CaCu2O2 (I41/amd), +1% biaxial strain in the (001) plane; GGA-PBEsol; calculated electronic band gap: 1.44 eV
NaLaO2 (R-3m, rhombohedral); HSE06@PBE; calculated Eg (direct): 6.224 eV
SrCo2P3 (P21/c, monoclinic); GGA-PBE; total magnetic moment per atom: 0.06 μB/atom
InGa2AlS6 (R3); GGA-PBEsol; atomic volume: 18.7 Å^3/atom
BaSrHf2O6 (Fm-3m); HSE06@PBE (remark: doubtful: the cell's symmetry or starting geometry may have kept it from a lower structure); calculated electronic band gap: 5.44 eV
RuCo2MnNi4 (P-4m2, tetragonal); GGA-PBE; D(E) averaged from about 0.2 eV below to about 0.2 eV above EF: 1.094 states/eV per atom; spin polarization around the Fermi energy: 3.48 %; largest local spin magnetic moment μ_spin: 3.433 μ_B
Li5TiNAs2 (P4/mmm, tetragonal); GGA-PBEsol; atomic volume: 13.4 Å^3/atom
PdNiGe2 (P21/c, monoclinic), +3% biaxial strain in the (001) plane, other dimensions held; GGA-PBEsol; calculated electronic band gap: 0.00 eV
AlB5N4As2 (Cm, monoclinic); GGA-PBEsol; atomic volume: 12.1 Å^3/atom
NaSn2As2 (R-3m, rhombohedral), -1.5% biaxial strain in the (0001) plane; PET-OMAD-S (machine-learned potential); atomic volume: 25.0 Å^3/atom [lab value: unstrained NaSn2As2 (R-3m): volume 25.55 Å³/atom (diffraction)]
Na2SiO3 (Cmc21); r2SCAN meta-GGA; atomic volume: 12.7 Å^3/atom [lab value: volume 12.58 Å³/atom (diffraction)]
NbTiWSi6 (P2); DFT-LDA; D(E) averaged from about 0.2 eV below to about 0.2 eV above EF: 0.352 states/eV per atom